Simulation summary

r2SCAN+rVV10 run on 2H-tungsten diselenide finished: volume = 20.7 Å3/atom [expt.: volume = 20.15 Å³/atom (diffraction)]
r2SCAN0 run on Rb3LaBr6 (space group R3) finished: volume = 43.8 Å3/atom
r²SCAN run on MoSCl (space group F-43m) finished: volume = 19.4 Å3/atom
PBE run on W2Ru5SnB2 (space group #65) finished: volume = 13.5 Å3/atom
r²SCAN run on hollandite-type KTi4O8 finished: volume = 11.7 Å3/atom
r²SCAN run on LuCo2Ge2 (space group #139) finished: volume = 15.0 Å3/atom
r2SCAN+rVV10 run on KSr(OH)Se·4H2O (space group #99) finished: volume = 10.3 Å3/atom
r²SCAN run on K2OsO4 (space group P-62m) finished: volume = 15.9 Å3/atom
PBE run on Y2Pt2Sn (space group #127), non-spin-polarized finished: volume = 22.3 Å3/atom
r2SCANh run on Ba4HfTi3O12 (space group #160) finished: volume = 13.2 Å3/atom
PBE run on LiTl3SiS4 (space group R3m) finished: volume = 27.2 Å3/atom
r²SCAN run on Fe2HfAl (space group #225), non-spin-polarized finished: volume = 13.3 Å3/atom
r2SCAN+rVV10 run on BOCl (space group #29), non-spin-polarized finished: volume = 12.5 Å3/atom
r²SCAN run on ScRh2B2 (space group #70) finished: volume = 13.5 Å3/atom
r²SCAN run on KCu2Te2 (space group #194) finished: volume = 26.4 Å3/atom
r2SCAN+U run on Sr2NiIrO6 (space group P21/c) finished: volume = 12.2 Å3/atom